Calculated properties

| Compound | Space group | System | lab value | Theory | Remark | Result |
|---|---|---|---|---|---|---|
| Au2AgNa3F6 | C2/m, no. 12 | - | - | PET-MAD-S 1.6 (machine-learned potential) | - | compression modulus 42 GPa |
| Zn2CdMgO4 | Cmmm, no. 65 | [010]–[001] shear strain: +1.5% | - | HSE06 | - | theoretical direct gap E_g,dir 2.522 eV; energy relative to the unstrained structure 0.443 meV/atom; shear stress component 0.893 GPa |
| In8Au3Ag | Pm-3m, no. 221 | - | - | PET-OMAD-S (machine-learned potential) | - | G_Hill 13.73 GPa; Hill Young's modulus E_H 38.46 GPa; frequency of the highest optical mode at Γ in the computed cell 149.1 cm-1; mixing energy relative to AuIn2 and AgIn2 in the Fm-3m structure 1.544 meV/atom; VRH Poisson's ratio 0.400; isotropic aggregate V_P 2.933 km/s |
| Pb4CaS5 | I4/m, no. 87 | - | - | PET-OMat-S (machine-learned potential) | - | E_form -0.86 eV per atom |
| Sr2ScSbO6 | Fm-3m | - | Sr2ScSbO6 (tetragonal): static permittivity 12.5 (at 1 MHz) | PBEsol | - | static dielectric constant ε_0 44.9 |
| ordered W0.5Mo0.5O2 | R3m, no. 160 | - | - | r2SCAN+rVV10 | - | hole conductivity effective mass (directional harmonic mean) 0.490 m0 |
| V2Ta2CN3 | Pmm2, no. 25 | - | - | HSE06 | doubtful: the average over energy may be far from the value at the Fermi level itself, and can even change the other way | average DOS within approximately ±0.2 eV of the Fermi level 0.237 states/eV per atom |
| HgSiTe | Pmn21, no. 31 | - | - | PBEsol | - | atomic volume 25.3 Å^3/atom |
| Y3LaP4 | Pm-3m, no. 221 | - | - | HSE06 | doubtful: it includes the strain energy of another functional's geometry | mixing energy relative to LaP and YP in the Fm-3m structure 42.15 meV/atom |
| indium(I) selenide | P-3m1, no. 164 | (11-20) biaxial strain, ε = -0.5% | - | r²SCAN | - | average DOS within approximately ±0.2 eV of the Fermi level 0.289 states/eV per atom; mean Fermi velocity ⟨v_F⟩ 8.486 10⁵ m/s; energy relative to the unstrained structure 0.275 meV/atom; average in-plane stress (σ_xx + σ_yy)/2 (tensile > 0) -0.330 GPa |
| barium metal | Cmcm, no. 63 | - | Ba (Im-3m): volume 63.44 Å³/atom (300 K, diffraction) | LDA | - | atomic volume 54.1 Å^3/atom |
| Zn3Sc4Si | R-3m, no. 166 | - | - | PET-MAD-S 1.6 (machine-learned potential) | without LO-TO splitting | maximum zone-center phonon frequency (no LO-TO splitting) 302 cm-1 |